Calculated properties

Crystal, Symmetry, Case, Functional, Remark, Result, measured
lithium orthoplumbate (Li4PbO4), #63, element: Li, DFT (r2SCAN), -, Eb of the most loosely bound Li atom 4.87 eV; deintercalation potential of the least strongly bound Li atom 4.87 V; partial atomic volume of the most easily extracted lithium atom -3.0 Å³; change in net cell magnetisation due to a single neutral Li vacancy 1 μ_B, -
BiCaMn2O6, #11, -, DFT (r2SCAN), -, magnetization M 0.70 μB per atom, -
SrLa2Se4, I-42d, -, r²SCAN+rVV10, -, elastic shear modulus 34 GPa; modulus of elasticity 87 GPa, -
NNbTa, #157, -, DFT (PBEsol), -, ΔHf -1.07 eV/atom, -
Ge4Pt3Tb, #12, -, DFT (r2SCAN), -, ΔHf -0.65 eV/atom, -
Co2F6K, #216, -, r²SCAN+U, -, mean atomic volume 13.7 A^3/atom, -
La3Tl, #221, -, DFT (r2SCAN), the magnetic order is undecided, magnetization M 0.27 μB per atom, -
S6ScZr3, #12, -, DFT (r2SCAN), -, average potential for lithium uptake down to 0.05 V 0.65 V; gravimetric Li capacity (0.05 V lower cut-off) 629 mAh/g; volume change on Li uptake down to 0.05 V 78 %, -
AsKP2Zn4, #123, -, r²SCANh, -, magnetization M 0.00 μB per atom, -
Be2MnPt, #225, transition: Curie, PBE force theorem, -, θCW (magnetic force theorem) 543 K; spin-wave bandwidth (magnetic force theorem) 136 meV; spin-wave stiffness D from the magnetic force theorem 345 meV Å², -
dipotassium tritelluride (K2Te3), #59, -, r²SCAN+rVV10, -, mean atomic volume 38.7 A^3/atom, K2Te3 (Pnma): volume = 38.32 Å³/atom (diffraction)
Fe4LuSn, #216, -, DFT (r2SCAN), -, ΔHf -0.08 eV/atom, -